DFT results

Task: estimate the MACE-MPA-0 (machine-learned potential) result for orthorhombic ordered InAs0.25Sb0.75 (Amm2).
Answer: energy relative to the Pmm2 order 3.560 meV/atom

Task: estimate the DFT (r2SCAN) result for rhombohedral Ti3Mo2C2N3 (R3m) (at 16 gigapascals).
Answer: volume 9.5 Å³/atom

Q: What does LAK give for cubic Pt7Pd (Fm-3m) (+0.75% isotropic strain within the (001) plane)?
A: The density of states within about 0.2 eV of the Fermi level is 1.835 states/eV per atom.

Q: What does MACE-MPA-0 (machine-learned potential) give for tetragonal ordered In0.5Sc0.5BN2 (I-42m)?
A: The elastic constant C44 is 37.51 GPa, the Poisson's ratio (Hill average) is 0.372, the longitudinal speed of sound in a polycrystal is 7.764 km/s, the transverse speed of sound in a polycrystal is 3.507 km/s and the elastic Debye temperature is 550.3 K.

Task: estimate the PET-OMat-S (machine-learned potential) result for CoNi5 (P4/mmm) (+1.5% biaxial strain in the (001) plane).
Answer: volume 10.9 Å³/atom

Q: What does optB88-vdW give for SrO (P63/mmc) (remark: doubtful)?
A: The bulk modulus is 75 GPa.
Experiment gives SrO (Fm-3m) a bulk modulus of 84.4 GPa (240 K, from single-crystal elastic constants).

Task: estimate the DFT-LDA result for trigonal TiVS2Se2 (P-3m1) (at the lattice parameters of HfVS2Se2).
Answer: density of states within about 0.2 eV of the Fermi level 0.515 states/eV per atom, spin polarisation near the Fermi level 4.11 %, largest spin moment on one atom 0.531 μB, magnetocrystalline anisotropy per volume (positive for an easy axis) -0.078 MJ/m³ and orbital moment of the most magnetic element -0.004 μB

Q: What does TPSS give for tetragonal SrLaInO4 (I4mm) (remark: doubtful)?
A: The mean electron effective mass is 0.38 m_e.

Q: What does DFT (r2SCAN) give for trigonal SiC (P3m1) (uniaxial [1-100] strain of +2%)?
A: The volume is 10.5 Å³/atom.
When unstrained SiC (R3m) is measured, the volume is 10.33 Å³/atom (diffraction).

Q: What does HSE06+BSE give for rhombohedral CB4Cl6O (R3m) (remark: doubtful: the result may have an error that comes from the set-up or the analysis)?
A: The energy of the lowest bright exciton is 3.569 eV.

Q: What does DFT (PBEsol) give for orthorhombic ZnSiSbP (I2_12_12_1)?
A: The bulk modulus is 70 GPa.

Q: What does DFT (r2SCAN) give for tetragonal NiAu7 (I4/mmm)?
A: The density of states within about 0.4 eV of the Fermi level is 0.435 states/eV per atom.

Task: estimate the TASK result for RaCrS2 (P4/nmm) (+1.5% biaxial strain in the (001) plane).
Answer: net magnetic moment 1.00 μB/atom

Q: What does DFT (PBEsol) give for orthorhombic SnPbSSe (Pmmn) (remark: without LO-TO splitting)?
A: The highest zone-center phonon frequency is 188 cm-1.

Q: What does vdW-DF2 give for VWGe4 (C2/m) (-2.4% biaxial strain in the (100) plane)?
A: The density of states within about 0.2 eV of the Fermi level is 0.479 states/eV per atom, the energy relative to the unstrained cell is 15.50 meV/atom and the mean in-plane stress, positive in tension is -6.374 GPa.

Q: What does SevenNet-l3i5 (machine-learned potential) give for monoclinic PdAu6In2 (C2/m)?
A: The volume is 18.6 Å³/atom.

Q: What does DFT-LDA give for orthorhombic Pt3Fe3Cu2 (Cmmm)?
A: The density of states within about 0.2 eV of the Fermi level is 0.793 states/eV per atom, the spin polarisation near the Fermi level is -56.90 % and the largest spin moment on one atom is 2.947 μB.

Q: What does DFT-LDA give for triclinic C8H6N2O2Te4 (P-1) (at 2 gigapascals)?
A: The density of states within about 0.4 eV of the Fermi level is 0.072 states/eV per atom.

Task: estimate the DD-r²SCANH result for C2N4O4Se3 (C2/c).
Answer: computed smallest direct gap 2.655 eV

Q: What does DFT (r2SCAN) give for triclinic In3Ga3P2Sb3As (P1)?
A: The formation energy is -0.27 eV/atom.

Q: What does PET-MAD-S 1.6 (machine-learned potential) give for monoclinic Rb2N2F (C2/m) (under +2.4% shear between [001] and [010])?
A: The energy relative to the unstrained cell is 0.560 meV/atom and the shear stress is 0.315 GPa.

Q: What does DFT-LDA give for trigonal MgPd3Cu2 (P-3m1) (+3% isotropic strain within the (10-10) plane)?
A: The energy relative to the unstrained cell is 16.83 meV/atom and the mean in-plane stress, positive in tension is 6.668 GPa.

Q: What does WC give for monoclinic V5Pt (C2/m)?
A: The density of states within about 0.2 eV of the Fermi level is 0.765 states/eV per atom.

Task: estimate the DFT-LDA result for tetragonal CrCu2ZnN (P4/mmm).
Answer: density of states within about 0.2 eV of the Fermi level 0.516 states/eV per atom, spin polarisation near the Fermi level 23.86 % and largest spin moment on one atom 1.303 μB